Tl2SnZn2Te4 (C2/m), on the lattice of Cs2SnZn2Te4 by r2SCAN+SOC → calculated smallest direct gap 0.905 eV
cubic BN, uniaxial [111] strain of -1% by PBE0-1/3 → calculated smallest direct gap 12.09 eV [expt.: BN (hexagonal (layered), P63/mmc): smallest direct gap = 6.42 eV (film, 300 K, photocurrent excitation spectroscopy)]
LaLuCu2O2S2 (P4mm) by HISS → calculated smallest direct gap 2.976 eV
monoclinic Rb₂SnMg₂Te₄ (No. 12) by r2SCAN+SOC → calculated smallest direct gap 1.531 eV
orthorhombic ScAl₂N₃ (No. 71) by r2SCANh → calculated smallest direct gap 3.540 eV
rhombohedral Na₂PbCdCl₆ (No. 146), under uniaxial strain of +1.5% in the [11̄00] direction, other dimensions fixed by DFT-HSE06 → calculated smallest direct gap 4.793 eV
KZnP (P63/mmc) by r2SCANh → calculated smallest direct gap 1.855 eV
orthorhombic Hf₂N₂Se (No. 71) by DFT-HSE06 → calculated smallest direct gap 2.943 eV
monoclinic TaGaSeCl₄ (No. 5), uniaxial [100] strain of -1% by M05-2X → calculated smallest direct gap 4.958 eV
orthorhombic ZrGeO₄ (No. 65), -2.25% equibiaxial strain in (010) by DFT (LDA) → calculated smallest direct gap 1.478 eV
monoclinic In₃GaP₃As (No. 8), -1.2% equibiaxial strain in (001) by evGW@r2SCAN → calculated smallest direct gap 1.260 eV
trigonal Ge₃N₄ (No. 159) by DFT (LDA) → calculated smallest direct gap 2.391 eV
Ba2ZnSeO6 (Fm-3m), +1.2% biaxial strain in the (001) plane by DFT-HSE06 → calculated smallest direct gap 1.393 eV, strain energy Es 0.983 meV/atom, mean biaxial stress (tension positive) 1.119 GPa
ScNaTe2 (R3m) by DFT-r2SCAN → calculated smallest direct gap 1.605 eV
CuPt-ordered InAlP₂ by DFT-HSE06 → calculated smallest direct gap 2.424 eV [expt.: Al0.5In0.5P (alloy, F-43m): smallest direct gap = 2.61 eV (film, 6e+17 carriers per cm³, p-type cladding layer in laser structure, photoreflectance)]
triclinic SOF₂ (No. 1) by HSE06+D3(BJ) → calculated smallest direct gap 7.205 eV